compound; symmetry; case; experiment; functional; remark; result
Pb₇S₅Se₂; C2/m; +1.5% biaxial strain parallel to (001); -; r²SCAN; -; "elastic strain energy 3.532 meV/atom; average in-plane stress (σxx + σyy)/2 (tensile > 0) 1.355 GPa"
Pr-Ag-Ga compound PrAg₂Ga₂; I4/mmm; -; -; BEEF-vdW; -; total magnetic moment per atom 0.51 μ_B/atom
Ru-Co compound RuCo₃; P6̄m2; -; -; GGA-PBEsol; -; atomic orbital magnetic moment (most magnetic element) 0.066 Bohr magnetons
SrCoCuGe2; I-4m2; -; -; vdW-DF-cx; -; total magnetic moment per atom 0.12 μ_B/atom
SnSi₃S₈; C2; -; -; HSE; -; cell volume per atom 24.3 Å³ per atom
La₂CoPtGa₄Al₈; I4/mmm; -; -; GGA-PBEsol; without LO-TO splitting; top zone-centre optical mode 366 cm^-1
gallium aluminum phosphide (GaAl₂P₃); P3m1; uniaxial [0001] strain of -0.8%; -; r²SCAN; -; mean transverse normal strain 0.158 %
BaPbHgO₂Cl₂; Cm; -; -; HSE; -; theoretical electronic band gap 4.03 eV
Ti-W-Fe compound Ti₂WFe₃; P4/mmm; -; -; r²SCAN; doubtful; "DOS near EF (about ±0.2 eV) 0.730 states/eV per atom; spin polarisation of the electronic states near the Fermi level 13.08 %; max. atomic spin moment ms 1.978 Bohr magnetons"
tin titanium oxide (Sn₂TiO₄); P4₂/mbc; -; a = 8.492, c = 5.923 Å (X-ray diffraction); r²SCAN; -; "a-axis length 8.539 Å; c-axis lattice parameter 5.934 Å; mass per unit volume 5.362 g/cm3; mean nearest-neighbour (NN) spacing 2.014 Å; smallest first-neighbour distance of oxygen 1.975 Å; largest O–ligand distance in the first coordination shell 2.207 Å"
MgAg₂SiTeSe₃; Cc; -; -; GGA-PBEsol; -; "DOS near EF (about ±0.4 eV) 0.363 states/eV per atom; total energy minus that of the Cm configuration in which 67% of pairs are unlike 123.4 meV/atom"
lithium calcium silver chloride (LiCa₂AgCl₆); R3; at 0.5 gigapascals; -; N12; doubtful; direction-averaged hole mass mh (harmonic mean) 3.582 mₑ
Cu₂ZnTiS₂Se₂; Fmm2; -; -; r²SCAN; -; cell volume per atom 20.3 Å³ per atom
AgSeO₂F; P2₁/m; -; -; GGA-PBEsol; -; formation energy -0.78 eV per atom
indium scandium zinc oxide (InScZnO₄); R3m; +1% biaxial strain parallel to (0001); -; PET-OMAD-S (machine-learned potential); -; cell volume per atom 12.7 Å³ per atom
Ti-Mn-In compound Ti₂MnIn; P4/mmm; at 2 gigapascals; -; DFT-LDA; -; cell volume per atom 14.9 Å³ per atom
lutetium gold oxide (LuAuO₂); R3̄m; -; -; GGA-PBEsol; -; "single-crystal elastic constant C13 110.0 GPa; single-crystal elastic constant C33 324.1 GPa; single-crystal elastic constant C44 10.34 GPa; ν (Hill average) 0.390"
calcium silver tin arsenide (Ca₃Ag₂Sn₂As₄); P3̄m1; +0.5% biaxial strain parallel to (0001); -; rev-vdW-DF2; -; cell volume per atom 25.3 Å³ per atom
Co5Al; P4/mmm; on the lattice of Pt5Al; -; GGA-PBEsol; -; total magnetic moment per atom 1.43 μ_B/atom
sodium selenide (Na₂Se); P6₃/mmc; -; -; HSE12s; -; theoretical electronic band gap 2.11 eV
In-Bi compound InBi; P6̄m2; uniaxial [0001] strain of -1%; unstrained InBi (P4/nmm): volume 29.88 Å³/atom (diffraction); r2SCAN+D3(BJ); -; cell volume per atom 28.9 Å³ per atom
Ru9O10; P-1; -; -; vdW-DF-C09; -; DOS near EF (about ±0.4 eV) 0.812 states/eV per atom
Mg₂SeS; Pmc2₁; -; -; DSH; -; theoretical electronic band gap 4.83 eV
C10H8; P21/c; at 1.5 GPa; C10H8 (P21/c) at ambient pressure: volume 10.22 Å³/atom (173 K, diffraction); HSE06+D3; -; cell volume per atom 8.6 Å³ per atom